Q: What does DFT-r2SCAN give for LaNiO3 (R-3c)?
A: The energy liberated on incorporation of O2 is 0.00 eV per molecule and the O2 mass uptake (step 1) is 0.0 %.

Task: estimate the r²SCAN+rVV10 result for CuMgMnPtSe4 (P-3m1) (remark: the magnetic order is undecided).
Answer: net magnetic moment μ 0.12 Bohr magnetons per atom

Task: estimate the DFT-r2SCAN result for FeAlB (I41/amd) (remark: not an altermagnet).
Answer: transport spin polarization for the optimal current direction 0.00 %, maximal altermagnetic spin-splitting energy 0.00 eV and mean altermagnetic spin-splitting energy ⟨ΔE⟩ 0.000 eV

Task: estimate the r²SCAN+DMFT at 600 K with J = 0.6 eV and a fixed double counting result for Fe5Ni5Si6 (Amm2) (j: 0.6, double counting: fixed, bands: r2scan, kelvin: 600).
Answer: minimum of the magnetic-ion character at the VBM and at the CBM (DMFT, 0 if gapless or if the gap is set by a wide band) 0.00 %

Q: What does DFT-r2SCAN give for Ti2Pt3Ag (C2/m)?
A: The crystallographic density Dx is 13.74 g/cc, the decomposition energy ΔEd (compound minus competing phases) is 45 meV atom⁻¹, the cohesive energy is 5.68 eV per atom and the electronic DOS g(EF) is 0.44 per eV per atom.

Q: What does r²SCAN+rVV10 give for Mo5NiP2 (P-4)?
A: The ΔHf is -0.38 eV per atom.

Task: estimate the revTPSS result for ScPtSi (Pnma).
Answer: ΔHf -1.22 eV per atom

Task: estimate the SCAN result for BiNbO4 (R3).
Answer: atomic volume 19.9 Å³ per atom
In experiments on BiNbO4 (P-1), the volume is 13.55 Å³/atom (diffraction).